Na2ZnS2 [Ibam], neutral sulfur vacancy (VS), supercell of 30 atoms by HSE06@PBE → calculated widest gap near the Fermi level 2.287 eV, calculated gap between filled and empty levels 2.287 eV
CdSnPAs (11-20) surface [R3m], 4.2 Å thick film by PBEsol → ionization energy 5.34 eV
tetragonal BiOBr, neutral oxygen interstitial (O_i), 24 atoms per supercell, pure elements as reference by rSCAN (remark: doubtful: it includes the strain energy of another functional's geometry) → formation energy 0.86 eV
ZrPt3SeS7, sheet by r²SCAN (remark: doubtful: the cell and its end members may not have kept one structure) → energy of mixing from Pt4SeS7 and Zr4SeS7 as such sheets 65.04 meV/atom
Na5ReO6 [C2/m] by r²SCAN → volume 11.8 Å³ per atom; vs measured: volume 10.83 Å³/atom (diffraction)
HfSTe [P3m1], arsenic replacing tellurium (AsTe), substituted fraction x = 1/9 by SevenNet-0 (machine-learned potential) (remark: doubtful: it includes the strain energy of another functional's geometry) → substitution energy 0.70 eV
SiGe5N8 [I-4] by PBE → electron effective mass 0.24 electron masses
RhPt [P4/mmm], (101) surface, 20.3 Å film by PBE → mean distance to the nearest neighbour 2.738 Å, distance between the film's outermost nuclei 18.01 Å, shortest distance between two atoms 2.724 Å
CaGeSi [R3m] by MACE-MPA-0 (machine-learned potential) → elastic constant C44 40.08 GPa, Poisson's ratio (Hill average) 0.240, longitudinal speed of sound in a polycrystal 5.903 km/s, transverse speed of sound in a polycrystal 3.451 km/s, elastic Debye temperature 402.1 K
ordered Ga0.5Al0.5As (100) surface [Pmn2_1], 8.1 Å thick film by HSE06 → electron affinity 3.56 eV
ordered MoS0.75Te1.25, arsenic replacing tellurium (AsTe) (site 2 of 5) in a sheet, doped with 10% arsenic by r²SCAN (remark: doubtful) → work function 5.12 eV
CoCu2 (001) surface [I4/mmm], 11.2 Å thick film by PBE → mean distance to the nearest neighbour 2.497 Å, distance between the film's outermost nuclei 9.271 Å, shortest distance between two atoms 2.497 Å
Co (111) surface [Fm-3m], 4.0 Å thick film by PBEsol → work function 5.16 eV; vs measured: Co (fcc, Fm-3m): work function 5 eV
Ru3TiAl2 [P-3m1] by PBEsol → formation energy -0.72 eV per atom
lautite (CuAsS) [Pnma] by PBEsol → formation energy -0.18 eV per atom; vs measured: formation enthalpy -64.3 kJ/mol, or -0.222 eV per atom (at 298 K, by electromotive force measurements)
wurtzite ZnSe [P63mc] by PBE → calculated smallest direct gap 1.182 eV; vs measured: band gap 2.8 eV (wurtzite, 300 K, direct)